Simulation summary

We ran r²SCAN+rVV10 on Ga4HgAs4S (space group R3m, rhombohedral) and found that its volume is 23 Å³ per atom.

When MoRa3N4 (space group Pbca, orthorhombic) is calculated with DFT (r2SCAN), the volume is 23 Å³ per atom.

When Zn3Ni4Si (space group P4/mmm, tetragonal) is calculated with DFT (r2SCAN), the volume is 11 Å³ per atom.

When ZnCo2Hf2 (space group P4/mbm, tetragonal) is calculated with DFT (r2SCAN), the volume is 16 Å³ per atom.

When Ta9ZrSi6 (space group Amm2, orthorhombic) (NM calculation) is calculated with DFT (r2SCAN), the volume is 16 Å³ per atom.

We ran r²SCAN+rVV10 on OsMo7S16 (space group Amm2) and found that its volume is 18 Å³ per atom.

We ran HSE06+D3 on tetradymite-type Sb2Te2Se (space group R-3m) and found that its volume is 30 Å³ per atom. In experiments on it, the volume is 30.32 Å³/atom (302 K, diffraction).

We ran DFT (r2SCAN) on Al8Fe4Dy (space group I4/mmm, tetragonal) and found that its volume is 15 Å³ per atom.

When LiGdZn2Ge2 (space group P63/mmc) is calculated with DFT (r2SCAN), the volume is 18 Å³ per atom.

We ran r²SCAN+rVV10 on AlGaP2 (space group R3m, rhombohedral) and found that its volume is 20 Å³ per atom.

When MnGe2Se4 (space group Cc, monoclinic) is calculated with DFT (r2SCAN), the volume is 27 Å³ per atom.

When SnAlAgS4 (space group P4_122, tetragonal) is calculated with DFT (r2SCAN), the volume is 21 Å³ per atom.